[PBEsol+DMFT] CoFeMoGe [F-43m, cubic]: calculated electronic band gap = 0.00 eV
[MN12-SX] Rb2TeBr2Cl2I2 [C2/m, monoclinic], -4.5% strain along the [010] axis, no transverse cell relaxation: calculated electronic band gap = 2.28 eV
[evGW@r2SCAN] ZnGeO3 [Amm2]: calculated electronic band gap = 4.94 eV
[HISS] CTe2 [Pbcn, orthorhombic], under an applied pressure of 2 GPa: calculated electronic band gap = 0.48 eV
[HSE06+D3(BJ)] C40H42 [P-1, triclinic]: calculated electronic band gap = 2.13 eV; vs observed: C40H42 (P-1): optical gap 2.47 eV (film, optical absorption onset)
[PBEsol] Ti3SrO7 [P21/m, monoclinic], -2% [100] uniaxial strain: calculated electronic band gap = 2.44 eV
[r2SCAN] 1T-PtSe2, under biaxial strain of +2.25% in the (0001) plane, other dimensions fixed: calculated electronic band gap = 0.00 eV; vs observed: PtSe2 (1T, P-3m1): band gap 0.62 eV (film, bilayer, scanning tunneling spectroscopy)
[r2SCAN] Mo2NbTiN4 [P-3m1, trigonal]: calculated electronic band gap = 0.00 eV
[PBEsol+DMFT] Fe6NiGe [P4/mmm]: calculated electronic band gap = 0.00 eV
[PBEsol] MoWS3Se, two-dimensional (2D) nanosheet: calculated electronic band gap = 1.68 eV
[PBEsol] Pb2AgCu3Te6 [P1, triclinic], +3% strain along the [001] axis, no transverse cell relaxation: calculated electronic band gap = 0.00 eV
[mTASK] ThOF2 [Pmmn]: calculated electronic band gap = 5.74 eV
[HSE06+D3(BJ)] C4H6N2Te2Ge [Pmmn, orthorhombic], under an applied pressure of 1 GPa: calculated electronic band gap = 3.20 eV
[HSE06] YAlCO [R-3m]: calculated electronic band gap = 1.28 eV
[HSE06+D3(BJ)] Pt3SnTe8 [P-3m1, trigonal], biaxially strained by -1% in the (0001) plane: calculated electronic band gap = 0.00 eV
[HSE06] Bi2Na2O2SSe [Cmm2, orthorhombic], chemically ordered, P4mm: calculated electronic band gap = 1.66 eV